Simulation summary

At the r2SCAN+D3(BJ) level, Kr (Fm-3m) shows an atomic volume of 46.3 A^3/atom.
At the AM05+U level, EuNi2Ga (P63/mmc) shows a magnetic moment per atom of 1.77 Bohr magnetons per atom.
At the PBEsol level, SrPb2Hf3O9 (Cmmm) (remark: doubtful) shows a hole conductivity effective mass (directional harmonic mean) of 1.562 m_0.
At the r2SCAN50 level, CrF6 (R-3) (at 4 GPa) shows a calculated minimum direct band gap of 5.984 eV.
According to r2SCAN, L12 AgCu3 (Pm-3m) has a ν (Hill average) of 0.352, a longitudinal wave velocity of the polycrystalline aggregate of 4.627 km/s, a transverse elastic wave velocity in the polycrystal of 2.208 km/s and a θD from the mean sound velocity of 314.0 K.
According to r2SCAN+D3(BJ), SnCu2GeO6 (Pmm2) ((001) plane strained biaxially by -0.5%) has a longest Sn–neighbour distance in the first coordination sphere of 1.982 Å and a strain perpendicular to the (001) plane of 0.393 %.
According to rVV10, SiAs (R3m) has a K0 of 38 GPa.
According to r2SCAN, In4CuAg2 (C2/m) (P = 3 GPa) has a longest Cu–neighbour distance in the first coordination sphere of 2.680 Å and a ΔV/V of -3.923 %.
At the HSE12 level, Zn5HgSe3Te3 (P3m1) (at 0.5 GPa) shows an onset energy of strong light absorption (abs. coeff. 10/μm) of 3.432 eV, a reflectance (589 nm) of 22.70 %, a n(589 nm) of 2.806, an extinction coefficient at 589 nm of 0.188, a n(193 nm) of 2.436 and an extinction coefficient at 193 nm of 2.004.
According to r2SCAN, Zn5SnTe6 (P3m1) has an atomic volume of 30.8 A^3/atom.
At the LDA level, InBN2 (P3m1) shows a DOS near EF (about ±0.4 eV) of 0.511 states/eV per atom.
According to PBEsol, BiBaSr (I4/mmm) has an E_form of -0.78 eV per atom.
According to Hartree-Fock, C10H12Br2CuN4O2 (P-1) has a magnetic moment per atom of 0.03 Bohr magnetons per atom.
According to SevenNet-l3i5 (machine-learned potential), LaScSe3 (P21/m) has an atomic volume of 27.6 A^3/atom.
When C4H10N2O4 (Pccn) is measured, the volume is 8.60 Å³/atom (293 K, diffraction). According to PET-MAD-S 1.6+D3(BJ) (machine-learned potential), C4H10N2O4 (Pccn) has an atomic volume of 8.4 A^3/atom.
At the HSE06+D3(BJ) level, VTiHfTe6 (P3m1) ((0001) plane strained biaxially by +1.6%) shows a calculated bandgap energy of 0.00 eV.
At the OFR2 level, ScAuGa (P-6m2) shows an E_form of -0.76 eV per atom.
According to r2SCAN, C2H4Sb4 (P21/c) ((010) plane strained biaxially by +2%) has a DOS near EF (about ±0.4 eV) of 0.145 states/eV per atom.
At the PET-OMat-S (machine-learned potential) level, Al6CuNiRh2 (Amm2) (remark: without LO-TO splitting) shows a highest-frequency Γ mode without LO–TO splitting of 381 cm⁻¹.
At the r2SCAN level, ordered Zr0.5Ti0.5N (C2) shows a DOS near EF (about ±0.4 eV) of 0.404 states/eV per atom.
At the SevenNet-0 (machine-learned potential) level, ScZrTaO6 (P42nm) (at 15 GPa) shows an atomic volume of 11.7 A^3/atom.
At the PBEsol level, Ca2ZnGe2O7 (P-421m) shows an electron effective mass of 0.39 m_0.
According to EAM (force field), Al5CoWTi3 (P4mm) (remark: doubtful: it relaxed to a cell whose proportions differ from the given one's by over 8%; without LO-TO splitting) has a highest-frequency Γ mode without LO–TO splitting of 291 cm⁻¹.
At the RPA@r2SCAN level, PtTaSi (F-43m) shows an energy relative to the Pnma phase of 429.9 meV atom⁻¹.
According to OFR2, Al4InP2As3 (Imm2) (at the lattice parameters of InGa4P2As3) has a hole conductivity effective mass (directional harmonic mean) of 0.392 m_0.
At the PBEsol level, NaCsFrSb (P-3m1) shows a calculated minimum direct band gap of 0.412 eV.
At the HSE06 level, MoZrSe2Te2 (P-3m1) (remark: doubtful) shows a DOS near EF (about ±0.2 eV) of 0.317 states/eV per atom.
According to rev-vdW-DF2, InPS2Se2 (P1) has an electron effective mass of 0.25 m_0.
According to B1WC, Cs2FeF5 (P4/mmm) (on the lattice of Rb2FeF5) has a calculated bandgap energy of 3.89 eV.
According to BEEF-vdW, C18H8N4Te2 (C2/m) has a calculated bandgap energy of 0.00 eV.
At the r2SCAN level, InAu3Cu3Ag (P-6m2) (P = 3 GPa) shows a cell parameter a of 5.692 Å, a length of lattice vector c of 4.447 Å, a D_calc of 13.36 g/cm3, an average nearest-neighbour interatomic distance of 2.758 Å, a min. Au–1NN distance of 2.750 Å and a longest Au–neighbour distance in the first coordination sphere of 2.926 Å.
According to optB86b-vdW, Co4TaSi5 (P4/mmm) (at the lattice parameters of TaCo4Al5) has a calculated bandgap energy of 0.00 eV.